| Formula | Space group | Functional | Remark | Result | observed |
|---|---|---|---|---|---|
| GaSb, doped with 10^20.56 cm⁻³ Be, grown at 700 °C with anion share 0.9 | - | r2SCAN | in holes, at the solubility limit | log10 of the doping limit per cubic centimeter 20.64 | - |
| Ba2InSe5Y | Cmc21, #36 | HSE | - | theoretical bandgap 2.0 eV | band gap = 2.31 eV (powder, diffuse reflectance) |